First-principles data

1. ZrKRbCl₆ in #82: RS-DDH+SOC calculated lowest direct bandgap 6.544 eV
2. CS₁₄ in #166, at 1 GPa: rVV10 average volume per atom 24 Å^3/atom; vs lab value: CS14 (R-3m) at ambient pressure: volume 25.30 Å³/atom (diffraction)
3. Zn₃STe₂ in #21: hybrid DFT (HSE06) unit cell dimension a 4.243 Å, unit cell dimension b 7.021 Å, c 9.368 Å, density 5.753 g/cm3, ⟨dNN⟩ 2.556 Å, min. S–1NN distance 2.464 Å
4. Mn₂HfAs₂ in #139, -1% biaxial strain in the (110) plane: PBEsol+DMFT largest paramagnetic-state d-shell local moment at long times 0.404 Bohr magnetons, max. instantaneous d moment 1.922 Bohr magnetons, ratio of the quasiparticle effective mass to the band mass 1.443
5. ReOF₄ in #15: r2SCAN+rVV10 Hill shear modulus 10.90 GPa, Young's modulus (Voigt–Reuss–Hill average) 27.58 GPa, Poisson's ratio (Voigt–Reuss–Hill average) 0.265
6. MnMoO4 in P4/nbm: hybrid DFT (HSE06) (remark: not the ground state) net spin moment 0.8 Bohr magnetons per atom
7. ScMn2Al5 in I4/mmm, +1.6% biaxial strain in the (001) plane: PBEsol+DMFT largest paramagnetic-state d-shell local moment at long times 2.711 Bohr magnetons, max. instantaneous d moment 3.074 Bohr magnetons
8. Ni2Cu4Al7Sn in Pm: DFT (r2SCAN) mean distance between the Al site and its first-shell neighbors 2.568 Å
9. Cu2ZnSnS4 in I-42m, +0.75% uniaxial strain along [110]: DFT (r2SCAN) average volume per atom 20 Å^3/atom; vs lab value: unstrained Cu2ZnSnS4 (I-4): volume 20.02 Å³/atom (293 K, diffraction)
10. tetragonal CdCu₂GeSe₄, -1.5% biaxial strain in the (100) plane: r2SCAN0 calculated band gap 1.7 eV; vs lab value: unstrained CdCu2GeSe4 (stannite, I-42m): band gap 1.29 eV (300 K, indirect)
11. Cu₄TaHf₃ in #123: DFT (r2SCAN) near-Fermi-level density of states (DOS, window half-width ≈ 0.2 eV) 1.149 states/eV per atom
12. Mn23C6 in Fm-3m: DFT-PBEsol (remark: doubtful) average volume per atom 9 Å^3/atom; vs lab value: volume 10.25 Å³/atom (298 K, diffraction)
13. Zn₂Pu in #227: DFT (r2SCAN) average volume per atom 19 Å^3/atom; vs lab value: volume 19.47 Å³/atom (diffraction)
14. AlGa₆P₆As in #160, at 4 GPa: hybrid DFT (HSE06) calculated band gap 1.9 eV
15. CsIrF6 in R-3m, +1.5% uniaxial strain along [0001]: WC (remark: doubtful: the average over energy may be far from the value at the Fermi level itself, and can even change the other way) near-Fermi-level density of states (DOS, window half-width ≈ 0.2 eV) 0.975 states/eV per atom
16. InCoPd₂ in #123: MS1 average volume per atom 15 Å^3/atom
17. In₄AuLiSr₂ in #38: MACE-MPA-0 (machine-learned potential) heat of formation -0.4 eV/atom
18. MnS in P42/mnm: DFT (r2SCAN) hole eff. mass (directional harmonic avg.) 1.875 m_e, max. atomic spin moment ms 4.077 Bohr magnetons; vs lab value: MnS (α, Fm-3m): ordered moment 5 μB (for Mn, low temperature, neutron diffraction)
19. V7Mo in P4/mmm: hybrid DFT (HSE06) average volume per atom 13 Å^3/atom
20. CuNi₂Ru₃ in #99, on the lattice of Co3Ni2Cu: BEEF-vdW near-Fermi-level density of states (DOS, window half-width ≈ 0.2 eV) 1.136 states/eV per atom
21. Ga₃In₂P₅ in #8: DFT-PBEsol heat of formation -0.3 eV/atom
22. MoW₂Se₄Te₂ in #187: rev-vdW-DF2 calculated band gap 0.7 eV
23. TaFeSr₂O₆ in #225: MS0 heat of formation -2.8 eV/atom
24. Au₅Ge in #12: PET-MAD-S 1.6 (machine-learned potential) (remark: doubtful) heat of formation 0.1 eV/atom
25. In₅Ni in #140, +0.75% biaxial strain in the (001) plane: DFT (r2SCAN) near-Fermi-level density of states (DOS, window half-width ≈ 0.4 eV) 0.322 states/eV per atom, E(ε) − E(0) 0.524 meV per atom, average of the two in-plane principal stresses (tension taken as positive) 0.546 GPa
26. wurtzite-kesterite ZnCu₂SiS₄: evGW0@PBEsol calculated band gap 2.7 eV; vs lab value: ZnCu2SiS4 (orthorhombic, wurtzite-derived, Pmn21): band gap 3.25 eV
27. PdCu2Al3 in P4/mmm, +1.6% biaxial strain in the (001) plane, other dimensions held: hybrid DFT (HSE06) calculated band gap 0.0 eV
28. FeMgC₂O₆ in #148: LAK calculated band gap 0.0 eV
29. CsNa2AsSe4 in I-42m, on the lattice of CsNa2SbSe4: DFT-PBEsol calculated band gap 1.2 eV
30. Sn₄Pt₃Ni₅Zr₄ in #215: DFT (LDA) calculated band gap 0.0 eV
31. LaRuRhPt3 in Imma: SevenNet-l3i5 (machine-learned potential) K0 186 GPa
32. MoNbC₂ in #189: DFT (r2SCAN) average volume per atom 11 Å^3/atom